{"formula": "Cl8SbTa", "sg": "No. 10", "xc": "PBE+D3(BJ)", "density [g/cm³]": 3.614, "mean distance to the nearest neighbour [Å]": 2.400, "lattice constant a [Å]": 5.886, "lattice constant b [Å]": 7.236, "lattice constant c [Å]": 6.336, "β of the conventional cell [°]": 93.16}
{"formula": "silver chromium disulfide (AgCrS2)", "sg": "No. 160", "measured": "a = 3.499, c = 20.549 Å (trigonal layered R3m, ceramic, 300 K, powder XRD)", "xc": "DFT (PBE)", "density [g/cm³]": 5.039, "mean distance to the nearest neighbour [Å]": 2.413, "lattice constant a [Å]": 3.543, "lattice constant c [Å]": 20.36, "mean distance from the S site to its first shell of neighbours [Å]": 2.508}
{"formula": "cadmium(II) telluride (CdTe)", "measured": "density 5.85 g/cm³ (cubic), a = 6.48 Å (β, cubic)", "xc": "DFT (PBEsol)", "density [g/cm³]": 5.798, "mean distance to the nearest neighbour [Å]": 2.816, "lattice constant a [Å]": 6.503, "mean distance from the Cd site to its 4 nearest neighbours [Å]": 2.816}
{"formula": "NbO6Sr2Ti", "sg": "No. 123", "xc": "DFT (PBE)", "density [g/cm³]": 5.326, "mean distance to the nearest neighbour [Å]": 2.147, "lattice constant a [Å]": 4.006, "lattice constant c [Å]": 8.005, "mean distance from the Ti site to its 6 nearest neighbours [Å]": 1.999}
{"formula": "ordered In2S1.5Te1.5", "sg": "No. 12", "xc": "PBE+D3(BJ)", "density [g/cm³]": 5.763, "mean distance to the nearest neighbour [Å]": 2.683, "lattice constant a [Å]": 19.38, "lattice constant b [Å]": 3.978, "lattice constant c [Å]": 7.057, "β of the conventional cell [°]": 96.24}
{"formula": "Ge2PbSi", "sg": "No. 8", "case": "P1 ordering, 50% unlike pairs", "xc": "r2SCAN meta-GGA", "density [g/cm³]": 6.023, "mean distance to the nearest neighbour [Å]": 2.484, "lattice constant a [Å]": 7.241, "lattice constant b [Å]": 4.174, "lattice constant c [Å]": 7.353, "β of the conventional cell [°]": 109.2}
{"formula": "HfZrO4", "sg": "I41/a", "xc": "DFT (PBEsol)", "density [g/cm³]": 8.440, "mean distance to the nearest neighbour [Å]": 2.051, "lattice constant a [Å]": 5.045, "lattice constant c [Å]": 10.32, "shortest distance from Zr to another atom [Å]": 2.077}
{"formula": "rock-salt LaS", "sg": "Fm-3m", "measured": "density 5.75 g/cm³ (cubic), a = 5.854 Å (cubic)", "xc": "DFT (PBEsol)", "density [g/cm³]": 5.794, "mean distance to the nearest neighbour [Å]": 2.904, "lattice constant a [Å]": 5.809, "mean distance from the La site to its 6 nearest neighbours [Å]": 2.904}
{"formula": "C6HfSi3V2", "sg": "No. 157", "xc": "DFT (PBE)", "density [g/cm³]": 5.161, "mean distance to the nearest neighbour [Å]": 1.934, "lattice constant a [Å]": 5.529, "lattice constant c [Å]": 5.306, "mean distance from the V site to its 4 nearest neighbours [Å]": 1.944}
{"formula": "ordered Cd0.125Hg0.25Zn0.625Se", "sg": "No. 6", "xc": "DFT-LDA", "density [g/cm³]": 6.402, "mean distance to the nearest neighbour [Å]": 2.452, "lattice constant a [Å]": 7.075, "lattice constant b [Å]": 4.049, "lattice constant c [Å]": 13.33, "β of the conventional cell [°]": 90.05}
{"formula": "Zr2NbSnTe8", "sg": "P2/m", "xc": "DFT (PBE)", "density [g/cm³]": 6.150, "mean distance to the nearest neighbour [Å]": 2.862, "lattice constant a [Å]": 6.710, "lattice constant b [Å]": 8.227, "lattice constant c [Å]": 6.921, "β of the conventional cell [°]": 90.98}
{"formula": "PbRuO3", "sg": "Pm-3m", "xc": "DFT (PBE)", "density [g/cm³]": 9.344, "mean distance to the nearest neighbour [Å]": 2.158, "lattice constant a [Å]": 3.986, "mean distance from the Pb site to its 12 nearest neighbours [Å]": 2.818}